Calculated properties

compound	symmetry	theory	remark	cell volume per atom [Å3/atom]	experiment
hexagonal Sc6Zr2Ag	P-62m	DFT-r2SCAN	-	23.2	-
CsCdBiBr6	P312	DFT-HSE06	-	42.6	-
tetragonal Ti3Fe2Cu	P4/mmm	DFT-PBEsol	-	12.9	-
KNbO3	Pm-3m	SevenNet-l3i5 (machine-learned potential)	-	13.4	KNbO3 (P4mm): volume = 12.98 Å³/atom (diffraction)
alpha-cristobalite GeO2	P41212	DFT-r2SCAN	-	14.7	GeO2 (P42/mnm): volume = 9.26 Å³/atom (diffraction)
trigonal MgCuAs	P3m1	DFT-r2SCAN	-	17.7	MgCuAs (P4/nmm): volume = 16.31 Å³/atom (diffraction)
monoclinic Ca2PtRhSi2	P21/m	DFT-PBEsol	-	19.3	-
tetragonal Ga5PAs4	I-4m2	DFT-r2SCAN	-	22.2	-
orthorhombic CaMgIn	Pnma	DFT-r2SCAN	-	27.5	-
hexagonal LaSiO3F	P-62m	DFT-r2SCAN	-	13.8	LaSiO3F (P-62c): volume = 13.15 Å³/atom (diffraction)
orthorhombic Cu2NiO3	Pmmn	DFT-PBEsol	not the ground state; doubtful	9.7	-
ZrCoGe	P4/nmm	DFT-PBEsol	-	15.3	-
Zr8Bi	I4/mmm	DFT-PBEsol	-	22.4	-
K2AuBr5	I4mm	MACE-MPA-0 (machine-learned potential)	-	35.7	-
trigonal SrSi2	P-3m1	mBEEF	-	23.5	SrSi2 (P4332): volume = 23.04 Å³/atom (diffraction)
Hg2ZnSeTe2	Cm	PET-OMat-S+D3(BJ) (machine-learned potential)	-	30.7	-